[PBEsol] spinel HgAl₂Se₄: calculated smallest valence-to-conduction band gap at the same k-point = 0.390 eV
[GLLB-SC] cubic PbHfO3 (Pm-3m): calculated smallest valence-to-conduction band gap at the same k-point = 4.680 eV; vs measured: PbHfO3 (perovskite, Pbam): band gap 3.4 eV (optical measurement)
[GW (G₀W₀@PBE)] B2 caesium chloride: calculated smallest valence-to-conduction band gap at the same k-point = 7.914 eV; vs measured: band gap 8.4 eV (approximate, exciton absorption not clearly separated, optical absorption)
[BLYP] PbMg3S4 (R3m), at 1 GPa: calculated smallest valence-to-conduction band gap at the same k-point = 1.763 eV
[HSE06@PBE] Sr₂GaNbO₆ (P4/mmm): calculated smallest valence-to-conduction band gap at the same k-point = 3.469 eV; vs measured: Sr2GaNbO6 (I4/m): band gap 3.8 eV (powder, diffuse reflectance)
[GW (G₀W₀@PBEsol)] cubic tricesium antimonide, +2.4% uniaxial strain along [110]: calculated smallest valence-to-conduction band gap at the same k-point = 1.926 eV; vs measured: unstrained Cs3Sb (alloy, Fd-3m): band gap 1.6 eV (300 K)
[HSE06] In₄Te₂SeS, 2D sheet (remark: doubtful: differences from other cells or methods may come from unequal k-meshes, smearings or other settings): calculated smallest valence-to-conduction band gap at the same k-point = 2.392 eV
[PBEsol] scandium orthoaluminate (R3c), on the lattice of GaAlO3: calculated smallest valence-to-conduction band gap at the same k-point = 4.977 eV
[GLLB-SC] SnSi₅Ge₆ (P-4m2): calculated smallest valence-to-conduction band gap at the same k-point = 0.616 eV
[PBEsol] BaCaZr2O6 (Imm2): calculated smallest valence-to-conduction band gap at the same k-point = 3.697 eV
[PBE0@PBE] Na₂BaMgPNO₈ (P3), +1.2% uniaxial strain along [11-20]: calculated smallest valence-to-conduction band gap at the same k-point = 7.337 eV
[PBE0@PBE] LiHgPO₄ (Pnma): calculated smallest valence-to-conduction band gap at the same k-point = 4.077 eV
[vdW-DF-C09] In3AlP2As2 (Cm), on the lattice of Ga3AlP2As2: calculated smallest valence-to-conduction band gap at the same k-point = 1.608 eV
[HSE06] Zr₃TiO₈ (I-42m), +2% biaxial strain in the (001) plane: calculated smallest valence-to-conduction band gap at the same k-point = 4.913 eV
[HSE06@PBE] SnSi₇ (P-43m), +1% uniaxial strain along [110]: calculated smallest valence-to-conduction band gap at the same k-point = 0.684 eV
[HSE06@PBE] Nowotny–Juza LiMgAs, +0.75% uniaxial strain along [001]: calculated smallest valence-to-conduction band gap at the same k-point = 2.312 eV
[PBEsol] tin(IV) oxide (P6₂22), on the lattice of TiO2: calculated smallest valence-to-conduction band gap at the same k-point = 2.283 eV; vs measured: unstrained SnO2 (P42/mnm): band gap 3.6 eV (bulk)
[PBE0] PbZnNCl (P3m1): calculated smallest valence-to-conduction band gap at the same k-point = 3.354 eV
[HSE06@PBE] Ga3AlO6 (R3): calculated smallest valence-to-conduction band gap at the same k-point = 5.227 eV; vs measured: Al0.5Ga1.5O3 (alloy, monoclinic beta, C2/m): band gap 5.15 eV (film, XPS energy loss onset)
[GW (G₀W₀@PBE)] HfTi₃O₈ (Pm), +2% biaxial strain in the (001) plane: calculated smallest valence-to-conduction band gap at the same k-point = 5.007 eV
[r2SCAN] LiCuCl2 (R-3m), at 9 GPa: calculated smallest valence-to-conduction band gap at the same k-point = 3.216 eV
[HSE06@PBE] Mg₄GeSiO₈ (P3m1), +1.5% biaxial strain in the (0001) plane: calculated smallest valence-to-conduction band gap at the same k-point = 5.505 eV
[GW (G₀W₀@PBE)] hafnium zirconate (P-4m2), +1.6% biaxial strain in the (110) plane: calculated smallest valence-to-conduction band gap at the same k-point = 5.879 eV
[PBE] Be₃MgS₂Se₂ (R3m): calculated smallest valence-to-conduction band gap at the same k-point = 2.770 eV
[HSE06] ScInO₃ (R3c), at 12 GPa: calculated smallest valence-to-conduction band gap at the same k-point = 4.811 eV
[PBE0@PBE] cubic diamond (carbon): calculated smallest valence-to-conduction band gap at the same k-point = 7.625 eV; vs measured: smallest direct gap 7.3 eV (diamond, Γ25'v to Γ15c)
[HSEsol] wurtzite magnesium selenide (P6₃mc), +3.6% shear strain between [0001] and [11-20]: calculated smallest valence-to-conduction band gap at the same k-point = 3.470 eV; vs measured: unstrained MgSe (zinc blende, F-43m): band gap 4.05 eV (300 K)
[LDA] barium calcium tungsten oxide (Fm-3m), +1.6% biaxial strain in the (001) plane, other dimensions held: calculated smallest valence-to-conduction band gap at the same k-point = 2.760 eV; vs measured: unstrained Ba2CaWO6 (I4/m): optical gap 3.6 eV (at room temperature, from the onset of optical absorption)
[PBEsol] Ba2ZrSnO6 (Fm-3m): calculated smallest valence-to-conduction band gap at the same k-point = 4.180 eV; vs measured: BaZr0.5Sn0.5O3 (alloy, Pm-3m): band gap 4.2 eV (UV-vis diffuse reflectance at room temperature)
[LDA] LiInO2 (I41/amd), +1% uniaxial strain along [001]: calculated smallest valence-to-conduction band gap at the same k-point = 2.748 eV
[HSE06@PBE] lithium tetrachlorogallate (C2/m), -1.5% uniaxial strain along [010]: calculated smallest valence-to-conduction band gap at the same k-point = 4.565 eV
[HSE06] GeBiSbTe₄, 2D sheet, -2% biaxial strain in its plane: calculated smallest valence-to-conduction band gap at the same k-point = 0.906 eV